Simulation summary

Task: estimate the DFT-r2SCAN result for Ba3Al2Si2 (Immm) (biaxially strained by -1% in the (001) plane).
Answer: density of states within about 0.2 eV of the Fermi level 0.427 states/eV per atom, energy relative to the unstrained cell 1.814 meV/atom and mean in-plane stress, positive in tension -0.828 GPa

Task: estimate the revPBE+D3(BJ) result for AuAg3 (Pmmn).
Answer: density of states within about 0.2 eV of the Fermi level 0.237 states/eV per atom

Task: estimate the DFT-PBE result for L12 Pt3Sn (Pm-3m) ((110) biaxial strain, ε∥ = -2.25%, ε⊥ = 0).
Answer: density of states within about 0.2 eV of the Fermi level 0.286 states/eV per atom and mean Fermi velocity 3.254 10⁵ m/s

Q: What does DFT-PBEsol give for Ag3Cu2NiSn2 (Amm2)?
A: The density of states within about 0.2 eV of the Fermi level is 0.411 states/eV per atom.

Q: What does DFT-r2SCAN give for W3GeSi5 (Cm)?
A: The density of states within about 0.2 eV of the Fermi level is 0.077 states/eV per atom.

Q: What does vdW-DF-cx give for CuSe (P4/nmm)?
A: The density of states within about 0.2 eV of the Fermi level is 0.709 states/eV per atom, the mean Fermi velocity is 4.317 10⁵ m/s and the energy relative to the P63/mmc structure is -6.14 meV/atom.

Task: estimate the vdW-DF result for TiNbRu4Al2 (P4/mmm) (biaxially strained by -1% in the (001) plane).
Answer: density of states within about 0.2 eV of the Fermi level 0.632 states/eV per atom, energy relative to the unstrained cell 3.340 meV/atom and mean in-plane stress, positive in tension -3.728 GPa

Q: What does DFT-r2SCAN give for L10 FePt (biaxially strained by +1% in the (001) plane)?
A: The density of states within about 0.2 eV of the Fermi level is 0.649 states/eV per atom, the mean Fermi velocity is 5.015 10⁵ m/s, the spin polarisation near the Fermi level is -60.47 %, the largest spin moment on one atom is 3.274 μB, the energy relative to the unstrained cell is 2.056 meV/atom and the mean in-plane stress, positive in tension is 2.776 GPa.
In experiments on FePt (P4/mmm), the ordered moment is 2.8 μB (for Fe, by neutron diffraction, on a bulk sample).

Task: estimate the DFT-PBE result for Ni3Al4 (C2/m) (-0.8% [100] uniaxial strain).
Answer: density of states within about 0.2 eV of the Fermi level 0.490 states/eV per atom

Task: estimate the vdW-DF-cx result for ZnGeN2 (Ima2).
Answer: density of states within about 0.2 eV of the Fermi level 0.097 states/eV per atom

Q: What does DFT-PBE give for B2 AuLi?
A: The density of states within about 0.2 eV of the Fermi level is 0.240 states/eV per atom, the mean Fermi velocity is 11.07 10⁵ m/s, the elastic constant C11 is 58.36 GPa, the elastic constant C12 is 58.41 GPa and the elastic constant C44 is 39.20 GPa.

Q: What does DFT-PBE give for RuRhCo2 (C2/m) (+2% biaxial strain in the (100) plane)?
A: The density of states within about 0.2 eV of the Fermi level is 1.582 states/eV per atom, the mean Fermi velocity is 2.841 10⁵ m/s, the spin polarisation near the Fermi level is -16.36 %, the largest spin moment on one atom is 1.483 μB, the energy relative to the unstrained cell is 14.43 meV/atom and the mean in-plane stress, positive in tension is 8.966 GPa.

Task: estimate the DFT-r2SCAN result for RuNiSi4 (R-3m) (at 6 GPa).
Answer: density of states within about 0.2 eV of the Fermi level 0.296 states/eV per atom

Q: What does DFT-PBE give for L12 LuAl3 (in the unit cell of LuGa3)?
A: The density of states within about 0.2 eV of the Fermi level is 0.361 states/eV per atom, the shear modulus (Hill average) is 59.20 GPa, the Young's modulus (Hill average) is 141.0 GPa, the elastic constant C11 is 152.1 GPa, the elastic constant C12 is 38.07 GPa and the elastic constant C44 is 60.69 GPa.

Task: estimate the revPBE result for FePtNi6 (Fm-3m).
Answer: density of states within about 0.2 eV of the Fermi level 1.155 states/eV per atom, spin polarisation near the Fermi level -71.38 % and largest spin moment on one atom 2.999 μB

Task: estimate the DFT-PBEsol result for C40 TaSi2 (P6222).
Answer: density of states within about 0.2 eV of the Fermi level 0.360 states/eV per atom

Q: What does PBE+SOC give for ordered LiMg0.5Cd0.5 (Fm-3m)?
A: The density of states within about 0.2 eV of the Fermi level is 0.357 states/eV per atom and the mean Fermi velocity is 9.683 10⁵ m/s.

Q: What does DFT-PBE give for TiVI6 (P-31m) (-0.5% [0001] uniaxial strain)?
A: The density of states within about 0.2 eV of the Fermi level is 0.588 states/eV per atom, the spin polarisation near the Fermi level is 57.58 % and the largest spin moment on one atom is 2.037 μB.

Q: What does DFT-PBEsol give for VCo3N (Pm-3m) (biaxially strained by +1% in the (001) plane)?
A: The density of states within about 0.2 eV of the Fermi level is 1.147 states/eV per atom, the spin polarisation near the Fermi level is 36.17 % and the largest spin moment on one atom is 1.290 μB.

Task: estimate the DFT-PBEsol result for NaCl-type SnAs (pressure: 2 GPa).
Answer: density of states within about 0.2 eV of the Fermi level 0.302 states/eV per atom, mean Fermi velocity 15.40 10⁵ m/s, Drude plasma energy (mean over directions) 9.063 eV and resistivity times mean free path, ρλ (mean over directions) 9.104 10⁻¹⁶ Ω m²

Q: What does DFT-PBE give for LaPd2As2 (I4/mmm) (+1% biaxial strain in the (001) plane)?
A: The density of states within about 0.2 eV of the Fermi level is 0.311 states/eV per atom, the energy relative to the unstrained cell is 1.294 meV/atom and the mean in-plane stress, positive in tension is 0.983 GPa.

Task: estimate the DFT-PBE result for MgCuSSe (P3m1).
Answer: density of states within about 0.2 eV of the Fermi level 0.565 states/eV per atom and mean Fermi velocity 3.307 10⁵ m/s

Q: What does DFT-PBE give for ScFeGe (P-62m) (+1.6% [0001] uniaxial strain)?
A: The density of states within about 0.2 eV of the Fermi level is 0.993 states/eV per atom, the spin polarisation near the Fermi level is -51.40 %, the largest spin moment on one atom is 1.982 μB, the energy relative to the unstrained cell is 1.328 meV/atom and the uniaxial stress, positive in tension is 1.752 GPa.
In the lab, unstrained ScFeGe (hexagonal Fe2P-type, P-62m) shows an ordered moment of 0.53 μB (single crystal, for Fe, 4 K, single-crystal neutron diffraction).

Q: What does DFT-PBEsol give for Zr2NbV2Re (C2/m) (biaxially strained by +1.5% in the (010) plane)?
A: The density of states within about 0.2 eV of the Fermi level is 1.149 states/eV per atom, the energy relative to the unstrained cell is 5.414 meV/atom and the mean in-plane stress, positive in tension is 3.380 GPa.